Simulation summary

Within DFT-LDA, Mo2Ti (P-3m1) is found to have an elastic constant C13 of 193.7 GPa, an elastic constant C33 of 288.3 GPa, an elastic constant C44 of 90.37 GPa, a Poisson's ratio (Voigt–Reuss–Hill average) of 0.352, a polycrystalline longitudinal sound velocity of 6.102 km s⁻¹ and a polycrystalline shear wave velocity of 2.915 km s⁻¹.
Within DFT (PBEsol), Al2PAs (P3m1) (-1.2% biaxial strain in the (11-20) plane) is found to have a lattice parameter a of 3.907 angstrom, a c of 6.386 angstrom, a mass density of 3.113 g/cm³, a mean nearest-neighbour distance of 2.378 angstrom, a shortest bond length from P to its first coordination sphere of 2.361 angstrom and a longest P–neighbour distance in the first coordination sphere of 2.386 angstrom.
Within DFT (PBEsol), hcp Li (P63/mmc) (uniaxial strain ε = -1.5% along [0001]) is found to have a (ρλ)_ab of 9.711 10⁻¹⁶ Ω m² and a (ρλ)_c of 9.532 10⁻¹⁶ Ω m².
Within PET-OMAD-S (machine-learned potential), anatase TiO2 (7.5 GPa) (remark: without LO-TO splitting) is found to have a top zone-centre optical mode of 640 cm⁻¹. Experimentally, TiO2 (anatase, I41/amd) at ambient pressure has a highest zone-centre phonon of 639 cm⁻¹ (powder, Raman).
Within DFT (PBE), CSi3 (P-4m2) is found to have a density of states within about 0.2 eV of the Fermi energy of 0.120 states/eV per atom.
Zn2HgS3 (P3m1) was studied in DFT (PBEsol), where its θ_D from the mean sound velocity equals 259.0 K.
hcp Hf (P63/mmc) (+2% biaxial strain in the (0001) plane) was studied in DFT (r2SCAN), where its electrical resistivity at 300 K equals 30.0 μΩ-cm. Experimentally, unstrained Hf (P63/mmc) has a resistivity of 35.5 μΩ cm (293 K).
GaAl2P2As (I-4m2) was studied in GFN1-xTB (tight binding), where its elastic constant C44 equals 45.72 GPa, its Poisson's ratio (Voigt–Reuss–Hill average) equals 0.281, its empirical Vickers hardness estimate equals 5.298 GPa, its polycrystalline longitudinal sound velocity equals 5.896 km s⁻¹, its polycrystalline shear wave velocity equals 3.257 km s⁻¹ and its θ_D from the mean sound velocity equals 386.7 K.
Within DFT (PBEsol), CdPb2STe2 (P-3m1) is found to have a volume per atom of 28.5 Å^3/atom.
Sc2LuMg3 (P-3m1) was studied in LAK (remark: doubtful: it includes the strain energy of another functional's geometry), where its enthalpy of formation equals -0.06 eV per atom.
double perovskite WCdBa2O6 was studied in DFT (PBEsol), where its calculated smallest direct gap equals 3.273 eV.
Zn3Ti (Fm-3m) was studied in PET-OMat-S (machine-learned potential), where its enthalpy of formation equals -0.09 eV per atom.
Within DFT (PBE), face-centered cubic Ti (-0.8% biaxial strain parallel to (111)) is found to have a volume per atom of 17.2 Å^3/atom. Experimentally, unstrained Ti (P63/mmc) has a volume of 17.64 Å³/atom (diffraction).
Within DFT (PBEsol), La2BiSb (P4/mmm) is found to have a polycrystalline shear wave velocity of 2.007 km s⁻¹ and a θ_D from the mean sound velocity of 204.7 K.
Within DFT (PBEsol), L12 Cu3Pd (remark: without LO-TO splitting) is found to have a top zone-centre optical mode of 253 cm⁻¹.
sphalerite (ZnS) was studied in HSEsol, where its calculated energy gap equals 3.32 eV. In experiments on it, the band gap is 3.6 eV (β, 0 K).